compound; symmetry; case; method; result; experiment
orthorhombic VTaO₄; Cmc2₁, No. 36; -; PET-OMat-S (machine-learned potential); volume 12.5 Å³/atom; -
trigonal Ga₆PN₅; P31m, No. 157; -; PBEsol; "vt (polycrystal) 3.987 km s⁻¹; elastic Debye temperature θD 567.4 K"; -
rhombohedral Mg₂PCl; R3m, No. 160; -; PBE+D3(BJ); calculated minimum direct band gap 0.346 eV; -
TaMoS₄; -; ultrathin sheet, +3% equibiaxial in-plane strain; PBEsol; E_vac − EF 6.09 eV; -
Ga4AsSb2P; Pm; -; PBE; volume 26.1 Å³/atom; -
PdNiSi; F-43m; -; MACE-MPA-0 (machine-learned potential); volume 14.7 Å³/atom; -
rhombohedral ScLiF₄; R3̄m, No. 166; -; PBE; enthalpy of formation -3.49 eV/atom; -
rhombohedral PbSnP₂; R3m, No. 160; -; LDA; lowest optical-branch frequency at the BZ center (negative for an imaginary mode) 37.42 1/cm; -
orthorhombic CuCoNi₂Al₄; Pmmm, No. 47; -; PBEsol; first-shell Cu bond distance (max.) 2.523 Å; -
hexagonal MnRhGe; P6̄2m, No. 189; -2% [11̄00] uniaxial strain; SevenNet-l3i5 (machine-learned potential); "strain energy 2.106 meV atom⁻¹; σ (uniaxial, tension positive) -2.228 GPa"; -
GdLuO3; P3m1; -; SevenNet-0 (machine-learned potential); enthalpy of formation -3.55 eV/atom; -
tetragonal TlGaBi₂; P4̄m2, No. 115; same cell size and shape as InGaBi₂; PBEsol; "avg. NN distance rNN 3.211 Å; ⟨dNN⟩ (Tl site, 12-fold coordination) 3.388 Å"; -
tetragonal ZnSn₃O₄; I4mm, No. 107; +1% [001] uniaxial strain; r2SCAN+D3(BJ); "mh* (harmonic average over directions) 1.004 m_0; strain energy 0.185 meV atom⁻¹; σ (uniaxial, tension positive) 0.347 GPa"; -
B11 TiAg; P4/nmm, No. 129; +1.5% [001] uniaxial strain; PBEsol; volume 16.7 Å³/atom; unstrained TiAg (P4/mmm): volume = 17.17 Å³/atom (diffraction)
monoclinic BaAl₂TiO₆; P2₁/m, No. 11; -; rigid-ion Morse (force field); "G_VRH 42.98 GPa; Hill-averaged Young's modulus 109.4 GPa"; -
monoclinic SnCdO₂; Cm, No. 8; same cell size and shape as SnZnO₂; PBE+D3; calculated bandgap energy 1.32 eV; -
tetragonal beryllium sulfate; I4̄, No. 82; -2% [110] uniaxial strain; PBEsol; "unit-cell edge length c 6.969 Å; ρ 2.494 g cm⁻³; avg. NN distance rNN 1.500 Å; min. O–1NN distance 1.476 Å; first-shell O bond distance (max.) 1.621 Å; mean lateral strain ε_lat 0.164 %"; "unstrained BeSO4 (I-4): a = 4.49, c = 6.9 Å (diffraction); unstrained BeSO4 (tetragonal, I-4): density = 2.5 g/cm³ (298 K)"
monoclinic PdNi₃Si₄; Pm, No. 6; -; PBEsol; enthalpy of formation -0.58 eV/atom; -
Li4PbSe2I2; P4/mmm; +3.6% uniaxial strain along [100], other dimensions held; PET-MAD-S 1.6 (machine-learned potential); "strain energy 4.532 meV atom⁻¹; σ (uniaxial, tension positive) 1.425 GPa"; -
tetragonal aluminum tantalate; P4̄m2, No. 115; -; PBEsol; calculated minimum direct band gap 3.063 eV; -
Sc2GaAlO6; Cm; on the lattice of In2GaAlO6; LDA; calculated minimum direct band gap 3.599 eV; -
t-tellurium; -; at a pressure of 4.5 GPa; PBE+D3(BJ); volume 29.1 Å³/atom; Te (P3121) at ambient pressure: volume = 34.00 Å³/atom (diffraction)
trigonal lanthanum yttrium oxide; P3̄m1, No. 164; (101̄0) biaxial strain, ε = +0.5%; MACE-MPA-0 (machine-learned potential); "strain energy 0.140 meV atom⁻¹; avg. in-plane stress (+ = tension) 0.309 GPa"; -
monoclinic CSi₂O₆; C2, No. 5; -; vdW-DF-C09; volume 9.9 Å³/atom; -